Calculations on IrSiS [P21/c] with r2SCAN+rVV10 yield a total magnetic moment per atom of 0.00 μB per atom.
With r2SCAN+rVV10, we obtain for TlAsSe2 [No. 166] a cell volume per atom of 25.3 Å^3/atom. Experimentally, TlAsSe2 (P21/c) has a volume of 27.29 Å³/atom (293 K, diffraction).
With HSE06, we obtain for AlTlO2 [No. 227] a computed band gap of 3.43 eV.
With r2SCAN, we obtain for TiTaVB6 [P-6m2] a bulk modulus K of 290 GPa.